Computed values

Crystal & Symmetry & System & Theory & Remark & Result & experiment \\
\hline
ScBN2 & P4/mmm & - & DFT-PBEsol & - & calculated band gap 0.00 eV & - \\
CdGa2S4 & No. 227 & - & DFT-PBEsol & - & energy of formation -0.61 eV per atom & - \\
Mg3ZnO4 & Pm-3m & +0.75% shear strain between [001] and [110] & revPBE+U+D4 & - & mean electronic relative permittivity 3.658; long-wavelength refractive index (mean over directions) 1.913 & - \\
W2Mo & No. 164 & - & DFT-PBEsol & - & lowest optical phonon at the zone centre (negative if imaginary) 159.6 cm⁻¹ & - \\
ZrTi2VSi4 & Pmm2 & at 4 GPa & DFT-r2SCAN & - & volume 14.9 Å³ per atom & - \\
corderoite (Hg3S2Cl2) & I213 & - & DFT-PBE & - & volume 27.8 Å³ per atom & volume 25.52 Å³/atom (diffraction) \\
AuHg3 & No. 223 & - & DFT-r2SCAN & doubtful & density of states within about 0.2 eV of the Fermi level 0.315 states/eV per atom & - \\
NbRhCo2 & P4/mmm & - & PET-OMat-S (machine-learned potential) & - & energy of formation -0.26 eV per atom & - \\
Cs3CuF5 & No. 127 & uniaxial strain ε = +3% along [110] & DFT-r2SCAN & - & mean transverse strain -0.698 % & - \\
NbWCr2N2 & No. 129 & ε_biax = +1.5% in the (100) plane & DFT (LDA) & - & density of states within about 0.4 eV of the Fermi level 0.458 states/eV per atom; energy relative to the unstrained cell 8.245 meV/atom; mean in-plane stress, positive in tension 8.338 GPa & - \\
hexagonal BN & - & ε_biax = -1% in the (0001) plane & rVV10 & - & mean electron mass 0.55 electron masses & - \\
Mg2GeSiN4 & No. 7 & at p = 5 GPa & DFT-r2SCAN & - & static permittivity 8.2 & - \\